Calculations on Ba2SrTi3O9 (P4mm) ((001) biaxial strain, ε_∥ = +2.4%, ε_⊥ = 0) with PET-OMat-S+D3(BJ) (machine-learned potential) yield an energy relative to the unstrained cell of 16.64 meV/atom and a mean in-plane stress, positive in tension of 8.189 GPa.

With r²SCAN, we obtain for NbN (P63/mmc) (in the unit cell of ZrN) a density of states within about 0.2 eV of the Fermi level of 0.287 states/eV per atom.

Calculations on AlB3N4 (Imm2) (under 8 GPa) with PET-OMAD-S+D3(BJ) (machine-learned potential) yield a volume of 8.3 Å³ per atom.

With HSE06@PBE, we obtain for wurtzite AlSb (P63mc) (-0.75% uniaxial strain along [0001]) a calculated smallest direct gap of 1.530 eV. Experiment gives unstrained AlSb (F-43m) a smallest direct gap of 2.15 eV.

Calculations on LuCoGe (Pnma) with GGA-PBE yield a largest spin moment on one atom of 0.000 μB.

Calculations on BrF3 (Cmc21) with PET-OMat-S+D3(BJ) (machine-learned potential) (remark: doubtful: it relaxed to a cell whose proportions differ from the given one's by over 8%) yield a volume of 16.6 Å³ per atom. In experiments on it, the volume is 16.07 Å³/atom (diffraction).

With SevenNet-0 (machine-learned potential), we obtain for SnCO4 (P2) a lowest optical phonon at the zone centre (negative if imaginary) of 30.42 cm⁻¹.

With rev-vdW-DF2, we obtain for Al6N5P (Cm) (remark: doubtful) a hole mass (harmonic mean over directions) of 0.414 m_e.

With PBE+D3(BJ), we obtain for SbAlPAs (P3m1) a density of states within about 0.4 eV of the Fermi level of 0.304 states/eV per atom.

With PBE+D3, we obtain for ordered Sr0.5Ca0.5SnO3 (Fm-3m) (under 5 GPa) a volume of 13.3 Å³ per atom.

With GGA-PBE, we obtain for ordered AuCl0.5Br0.5 (Amm2) (remark: doubtful: it relaxed to a cell whose proportions differ from the given one's by over 8%) a formation energy of 0.08 eV per atom.

With WC, we obtain for ZrNbN2 (P3m1) a density of states at the Fermi level of 0.833 states/eV per atom and a mean Fermi velocity of 2.616 10⁵ m/s.

With MACE-MPA-0 (machine-learned potential), we obtain for W2CrO9 (P-3m1) (remark: without LO-TO splitting) a highest zone-center phonon frequency of 972 cm⁻¹.

With PBE0, we obtain for ordered CuIn0.5Ga0.5O2 (P-3m1) a calculated band gap of 2.43 eV.

With GGA-PBEsol, we obtain for Cs2PdI6 (Fm-3m) (+2% uniaxial strain along [110]) a calculated band gap of 0.00 eV.

Calculations on Mg2PCl (R3m) with SevenNet-l3i5+D3(BJ) (machine-learned potential) yield a bulk modulus of 53 GPa.